## Hg₄CI₄ in I4/mmm
LDA results
computed band gap: 0.00 eV

## wurtzite beryllium selenide, under biaxial strain of +1.5% in the (0001) plane
PBEsol results
computed band gap: 3.22 eV
experiment: unstrained BeSe (adamantine, F-43m): band gap = 4.3 eV (300 K)

## Hf₂SSe₂Te in P3m1
SCAN results
computed band gap: 0.00 eV

## 4H-carborundum in P6₃mc, under biaxial strain of +1.2% in the (0001) plane
GW (G₀W₀@PBE) results
computed band gap: 3.10 eV
experiment: unstrained SiC (4H, P63mc): band gap = 3.27 eV (indirect, exciton gap)

## rutile MgF2 in P42/mnm
PW91 results
computed band gap: 6.76 eV
experiment: band gap = 12.4 eV (reflectance)

## AuCuCd₄Sn₄ in C2
PBEsol results
computed band gap: 0.00 eV

## CdSnSi₂O₆ in C2/c, under biaxial strain of -1.2% in the (001) plane
HSE06@PBE results
computed band gap: 4.22 eV

## Mo₂Co₃Pd₃ in Pmmm
PBEsol results
computed band gap: 0.00 eV

## NbMoSe₂S₂ in P3m1, ordered P3m1 structure with 10% unlike-atom pairs
GFN1-xTB (tight binding) results
computed band gap: 0.00 eV

## barium gallate in Cc
PBE0@PBE results
computed band gap: 5.50 eV

## NiCu2Li in P4/mmm, on the lattice of NiCu2Zn
PBEsol results
computed band gap: 0.00 eV

## Cd₂SSe in P3m1
PBE+SOC results
computed band gap: 0.58 eV